Simulation summary

In the lab, PtSe2 (P-3m1) shows a volume of 20.18 Å³/atom (diffraction). orthorhombic PtSe2 (Pbcn, orthorhombic) (spin-unpolarized) was studied in r2SCAN+rVV10, where its volume per atom equals 20.8 Å3/atom. Within r2SCAN+rVV10, MgAg4Bi2 (P42/mnm) is found to have a volume per atom of 22.4 Å3/atom. tetragonal Cu2MgGeSe4 (I-4, tetragonal) (light: sun, lifetime: 1, gap: HSE06, bands: hse06) was studied in HSE06, with r2SCAN's spin-orbit correction, where its calculated absorber band gap in the cell equals 1.27 eV. Within r2SCAN+U, tetragonal Ba3Ni2O5 (P4/nmm, tetragonal) is found to have a density of 6.27 g/cm^3 and a signed distance to the hull of all other phases (positive above) of 11 meV/atom. triclinic GaV2O5 (P-1, triclinic) was studied in r2SCAN+U, where its elastic shear modulus equals 91 GPa and its E equals 239 GPa. Zn7Be7Se10S4 (P3) was studied in r2SCAN, where its elastic shear modulus equals 43 GPa and its E equals 108 GPa. Experiment gives In2O3 (R-3c) a formation enthalpy of -925.92 kJ/mol (α, 298 K). corundum-type In2O3 (R-3c) was studied in r2SCAN+rVV10, where its enthalpy of formation equals -1.89 eV atom⁻¹. rhombohedral Fe3AsO6 (R3, rhombohedral) was studied in r2SCAN+U, where its magnetization allowing for noncollinear spins equals 0.00 T and its m_net per magnetic atom (spins free to rotate) equals 0.00 Bohr magnetons. trigonal K4TiSiF12 (P-3m1, trigonal) was studied in HSE06, where its calculated band gap equals 7.03 eV. monoclinic TeI4 (C2/c, monoclinic) was studied in r2SCAN+rVV10, where its volume per atom equals 41.4 Å3/atom. Within r2SCAN, tetragonal ScMnCoSi2 (P4/nmm, tetragonal) is found to have a volume per atom of 14.0 Å3/atom. Within r2SCAN, the (211) surface of PbBr2 (Fm-3m) is found to have a γ_surf of 0.17 J/m². monoclinic BiGaO3 (Cm, monoclinic) was studied in HSE06, where its calculated min. direct gap equals 4.09 eV. Within HSE06, Cs3LiGe4 (Pnma) is found to have a calculated min. direct gap of 1.63 eV and a calculated electronic band gap E_g with SOC included of 1.63 eV. Within r2SCAN, BaMo2O7 (P21/c) is found to have a calculated band gap of 3.64 eV. Within r2SCAN+rVV10, the (01-12) surface of Cr2Ga (P-3m1) is found to have a γ_surf of 1.98 J/m².